First-principles data

Ir$_{3}$NiLa$_{4}$ (Pm) was studied in PBEsol, where its density of states within about 0.4 eV of the Fermi energy equals 0.951 states/eV per atom, its G$_{Hill}$ equals 13.25 GPa, its aggregate Young's modulus Y (VRH) equals 36.27 GPa, its highest phonon frequency at q = 0 for the cell used in the calculation equals 273.8 cm⁻¹, its E$_{mix}$ (ref. LaIr and LaNi, both R-3m) equals -19.94 meV/atom and its polycrystalline Poisson's ratio ν (Hill average) equals 0.369.

Within r2SCAN, ZrCo2Sn (I4/mmm) is found to have a density of states within about 0.4 eV of the Fermi energy of 0.289 states/eV per atom, a spin polarization near E$_{F}$ of 39.13 % and a largest atomic spin magnetic moment of 1.235 μ_B.

Y3Au3Ag3Al2Ga (Imm2) (+3.6% uniaxial strain along [001]) was studied in vdW-DF-cx, where its density of states within about 0.4 eV of the Fermi energy equals 0.374 states/eV per atom, its energy difference ΔE with respect to the unstrained lattice equals 3.451 meV/atom and its stress along the uniaxial loading direction (positive for tension) equals 1.452 GPa.

Within HSE06, LaNiN2 (P4/mmm) is found to have a density of states within about 0.4 eV of the Fermi energy of 0.623 states/eV per atom and a highest phonon frequency at q = 0 for the cell used in the calculation of 679.6 cm⁻¹.

Within revTPSS, Pb$_{6}$S$_{5}$ (C2/m) ((001) biaxial strain, ε$_{∥}$ = +2%, ε$_{⊥}$ = 0) is found to have a density of states within about 0.4 eV of the Fermi energy of 0.185 states/eV per atom.

Within TM, Ru (Cmcm) is found to have a density of states within about 0.4 eV of the Fermi energy of 0.822 states/eV per atom.

Sc$_{4}$AsSbPBi (P2/m) was studied in r²SCAN+rVV10, where its density of states within about 0.4 eV of the Fermi energy equals 0.142 states/eV per atom.

Within vdW-DF-cx, GaNb$_{10}$Ge (C2/m) is found to have a density of states within about 0.4 eV of the Fermi energy of 0.880 states/eV per atom.

Within optPBE-vdW, fluorite-type LaH$_{2}$ is found to have a density of states within about 0.4 eV of the Fermi energy of 0.329 states/eV per atom, a free-carrier plasma energy averaged over all directions of 3.788 eV and an orientationally averaged ρλ figure of merit of 17.40 10⁻¹⁶ Ω m². Measurements on LaH2 (Fm-3m) find a plasma energy of 3.88 eV (film, ellipsometry).

Pt$_{4}$S$_{3}$Se$_{5}$ (P3m1) (biaxial ε$_{∥}$ = +2%, (0001) plane) was studied in r2SCAN, where its density of states within about 0.4 eV of the Fermi energy equals 0.215 states/eV per atom.

Within r²SCAN+D3(BJ), Sn$_{4}$SeS$_{5}$ (Pm) is found to have a density of states within about 0.4 eV of the Fermi energy of 0.312 states/eV per atom, a highest phonon frequency at q = 0 for the cell used in the calculation of 287.4 cm⁻¹ and an E$_{mix}$ (ref. Sn$_{2}$Se$_{3}$ and Sn$_{2}$S$_{3}$, both R-3m) of -0.895 meV/atom.

PtLaSb (Cmcm) was studied in r²SCAN+SOC, where its density of states within about 0.4 eV of the Fermi energy equals 0.364 states/eV per atom.

PtPd$_{2}$Se$_{6}$ (R-3) was studied in r²SCAN+rVV10, where its density of states within about 0.4 eV of the Fermi energy equals 0.347 states/eV per atom, its highest phonon frequency at q = 0 for the cell used in the calculation equals 232.3 cm⁻¹ and its E$_{mix}$ (ref. PdSe$_{2}$ and PtSe$_{2}$, both P-3m1) equals 4.356 meV/atom.

Within HSE06, Au$_{4}$CaSr$_{3}$Sb$_{4}$ (Fmm2) is found to have a density of states within about 0.4 eV of the Fermi energy of 0.173 states/eV per atom.

Within WC, AlGaInSbP$_{4}$ (Pm) is found to have a density of states within about 0.4 eV of the Fermi energy of 0.156 states/eV per atom.

AgLa$_{2}$F$_{8}$ (C2/m) was studied in PBEsol, where its density of states within about 0.4 eV of the Fermi energy equals 0.245 states/eV per atom, its G$_{Hill}$ equals 18.93 GPa, its aggregate Young's modulus Y (VRH) equals 48.46 GPa, its polycrystalline Poisson's ratio ν (Hill average) equals 0.280, its longitudinal sound speed in the polycrystalline material equals 3.570 km/s and its polycrystalline shear wave velocity equals 1.974 km/s.